Calculated properties

1. monoclinic Mg2CdZnTe4 (Pm, monoclinic): r²SCAN conduction-band effective mass 0.17 m₀
2. Mg2PCl (P-6m2): DFT-LDA volume per atom 21.7 A^3/atom
3. Ti2CrN3 (C2/m): PET-OMat-S (machine-learned potential) (remark: without LO-TO splitting) highest optical phonon frequency at Γ 600 cm⁻¹
4. trigonal Mg3SeTe2 (P3m1, trigonal), -0.5% equibiaxial strain in (0001): r²SCAN+D4 volume per atom 30.5 A^3/atom
5. cubic Ta2MoCd (Fm-3m, cubic): GGA-PBEsol volume per atom 17.3 A^3/atom
6. rhombohedral CuGaCr2Se6 (R3, rhombohedral), under uniaxial strain of +1% in the [0001] direction: GGA-PBE near-Fermi-level density of states (DOS, window half-width ≈ 0.2 eV) 0.338 states/eV per atom, spin polarization ratio near the Fermi energy 53.59 %, largest local spin magnetic moment μ_spin 2.759 μ_B
7. CaAgGe (P-62m): GGA-PBEsol volume per atom 20.7 A^3/atom
8. CaAu2O4 (I41/a), on the lattice of SrAu2O4: r²SCAN mean nearest-neighbour distance 2.103 angstrom, average distance from the Ca site to its 8 nearest neighbors 2.599 angstrom
9. monoclinic TiNbGe2Si2 (C2, monoclinic): PET-OMAD-S (machine-learned potential) Hill-averaged shear modulus G_H 104.7 GPa, Young's modulus E in the Hill approximation 251.7 GPa
10. trigonal Mg2ZnO3 (P-3m1, trigonal), -2% equibiaxial strain in (0001): PET-OMat-S (machine-learned potential) volume per atom 9.5 A^3/atom
11. cubic ThCo2 (Fd-3m, cubic): r²SCAN isotropic Poisson ratio (VRH) 0.388, polycrystalline longitudinal sound velocity 4.035 km/s, aggregate shear-wave velocity V_S 1.726 km/s, elastic-constant Debye temperature T_D 233.6 K
12. hexagonal Ta3Nb2VN6 (P-6, hexagonal), under uniaxial strain of -0.5% in the [0001] direction: GGA-PBE near-Fermi-level density of states (DOS, window half-width ≈ 0.4 eV) 0.166 states/eV per atom, E_strained − E_unstrained 0.523 meV atom⁻¹, σ_uniaxial (tensile > 0) -2.900 GPa
13. B2 AgZn: GGA-PBEsol bulk elastic modulus 114 GPa
14. hexagonal Ca2Hg2CTe (P-6, hexagonal): PET-OMat-S (machine-learned potential) lowest optical phonon frequency at Γ (imaginary shown as negative) -107.4 cm⁻¹
15. monoclinic Al3V3N8 (Pm, monoclinic), +0.5% equibiaxial strain in (100): GGA-PBEsol largest V–ligand distance in the first coordination shell 2.141 angstrom, lattice strain perpendicular to the (100) planes -0.418 %
16. olivine-type MgAl2S4: HSE06@PBE theoretical E_g^dir 4.060 eV; vs experimental value: band gap 4.14 eV (single crystal, 300 K, optical energy gap)